DFT results

When monoclinic CrMgF5 (space group C2/c, No. 15) is calculated with r2SCAN+U, the average voltage vs. Li down to 1.5 V is 2.30 V, the specific capacity for lithium down to 1.5 V is 469 mAh/g and the ΔV/V (Li half-cell, discharged to 1.5 V) is 11 %.

When rhombohedral VCu3S3 (space group R-3, No. 148) is calculated with r2SCAN+rVV10, the total magnetic moment per atom is 0.29 μB per atom.

We ran DFT (r2SCAN) on trigonal Ir11Ru (space group P-3m1, No. 164) and found that its shear elastic modulus is 243 GPa and its elastic modulus is 601 GPa.

When monoclinic Ga3AgY4 (space group P21/m, No. 11) is calculated with DFT (r2SCAN), the formation energy from the elements is -0.62 eV atom⁻¹.

When zinc-blende cadmium sulfide (space group F-43m, No. 216) is calculated with DFT (r2SCAN), the shear elastic modulus is 17 GPa and the elastic modulus is 47 GPa. Experimentally, CdS (P63mc) has a Young's modulus of 45 GPa. Experimentally, CdS (hexagonal, P63mc) has a shear modulus of 15 GPa (293 K, polycrystal average from single-crystal data).

When monoclinic V3InO8 (space group C2/c, No. 15) is calculated with r2SCAN+U, the bulk modulus K is 94 GPa.

When NaFeGa4O8 (space group Pm) is calculated with r2SCAN+U, the calculated density is 5.41 g/cm^3 and the energy above the convex hull of competing phases is 16 meV per atom.

We ran r2SCAN+rVV10 on monoclinic MoLa3S6 (space group P21/m, No. 11) and found that its formation energy from the elements is -2.08 eV atom⁻¹.

We ran DFT (r2SCAN) on Ti3C (space group P63/mcm) and found that its calculated bandgap is 0.00 eV.

We ran DFT (r2SCAN) on LaMn2Al2B (space group P4/mmm) and found that its formation energy from the elements is -0.32 eV atom⁻¹.

We ran r2SCAN+U on Ru2VO6 (space group P21/c) (no spin) and found that its calculated density is 6.35 g/cm^3 and its DOS(E_F) is 0.302 per eV per atom.

We ran r2SCAN+rVV10 on rhombohedral Ru2AuAgSe5 (space group R3m, No. 160) and found that its calculated density is 7.91 g/cm^3, its energy above the convex hull of competing phases is 303 meV per atom, its E_coh is 3.86 eV atom⁻¹ and its DOS(E_F) is 0.81 per eV per atom.

When hexagonal Nb3TiB8 (space group P6/mmm, No. 191) is calculated with DFT (r2SCAN), the calculated density is 6.31 g/cm^3, the energy above the convex hull of competing phases is 0 meV per atom, the E_coh is 6.98 eV atom⁻¹ and the DOS(E_F) is 0.25 per eV per atom.

When Ag2Be2SnS5 (space group P21) is calculated with r2SCAN+rVV10, the formation energy from the elements is -0.63 eV atom⁻¹.

When Ir4Si3 (space group I-43d) is calculated with DFT (r2SCAN), the cell volume per atom is 14.4 Å^3/atom.

When hexagonal Ir2FeB (space group P-6m2, No. 187) is calculated with DFT (r2SCAN), the site magnetic moment (max.) is 3.19 μB, the μ_0M_s is 0.80 T, the magnitude of the spin polarization at the Fermi level is 16 % and the energetic preference for ferromagnetism over the lowest-lying alternative ordering is 44 meV per magnetic atom.

When monoclinic ordered Zr0.5Ti0.5O2(010) surface (space group P2/c, No. 13) is calculated with DFT (r2SCAN), the surface energy is 0.74 J m-2.

When tetragonal RhMn2Ge (space group I-4m2, No. 119) is calculated with DFT (r2SCAN), the bulk modulus K is 137 GPa.

When cubic ordered In1.5Ga0.5O3 (space group Ia-3, No. 206) is calculated with DFT (r2SCAN), the calculated density is 6.91 g/cm^3, the energy above the convex hull of competing phases is 39 meV per atom and the E_coh is 4.58 eV atom⁻¹.

We ran r2SCAN+U on orthorhombic Mo2BaO4 (space group P21212, No. 18) and found that its site magnetic moment (max.) is 1.72 μB and its μ_0M_s is 0.00 T.

When orthorhombic OsMnZr (space group Imma, No. 74) is calculated with DFT (r2SCAN), the calculated density is 11.40 g/cm^3, the energy above the convex hull of competing phases is 3 meV per atom, the E_coh is 6.09 eV atom⁻¹ and the DOS(E_F) is 0.76 per eV per atom.

We ran r2SCAN+rVV10 on triclinic CdScCeH7 (space group P1, No. 1) and found that its formation energy from the elements is -0.40 eV atom⁻¹.

When orthorhombic NiSc (space group Cmcm, No. 63) is calculated with DFT (r2SCAN), the cell volume per atom is 16.3 Å^3/atom. When NiSc (Pm-3m) is measured, the volume is 15.94 Å³/atom (diffraction).

When rutile HfO2 (space group P42/mnm) is calculated with r2SCAN+U, the calculated bandgap is 4.53 eV. As measured, HfO2 (monoclinic, P21/c) has a band gap of 5.7 eV.

We ran DFT (r2SCAN) on orthorhombic Mo3B (space group Cmcm, No. 63) and found that its bulk modulus K is 287 GPa.

We ran DFT (r2SCAN) on hexagonal Ir6MnMo (space group P-6m2, No. 187) and found that its calculated density is 19.08 g/cm^3, its energy above the convex hull of competing phases is 10 meV per atom, its E_coh is 6.75 eV atom⁻¹ and its DOS(E_F) is 0.61 per eV per atom.

When In3WO6 (space group C2221) is calculated with DFT (r2SCAN), the calculated bandgap is 0.00 eV.

We ran HSE06 with spin-orbit coupling on PbSnTe2 (space group R-3m) and found that its calculated bandgap is 0.06 eV.

When tetragonal calcium nitride (space group P-4c2, No. 116) is calculated with DFT (r2SCAN), the formation energy from the elements is -0.57 eV atom⁻¹. Experiment gives Ca3N2 (Ia-3) a formation enthalpy of -439.6 kJ/mol (298 K).

We ran DFT-PBEsol on monoclinic ReV8Ge(10-3) surface (space group P2/m, No. 10) and found that its surface energy is 2.77 J m-2.

We ran r2SCAN+U+rVV10 on VSbO4Se (space group P21212) (remark: the magnetic order is undecided) and found that its site magnetic moment (max.) is 1.56 μB, its μ_0M_s is 0.23 T and its energetic preference for ferromagnetism over the lowest-lying alternative ordering is 0.0 meV per magnetic atom.

When monoclinic TiHfTlKTe4 (space group P2/m, No. 10) (double counting: fixed, bands: r2scan, kelvin: 600) is calculated with r2SCAN+DMFT at 600 K with a fixed double counting, the percentage of magnetic-ion-derived states at the poorer edge of the DMFT gap E_g, reported as 0 if E_g is zero or set by a wide band is 0.00 %.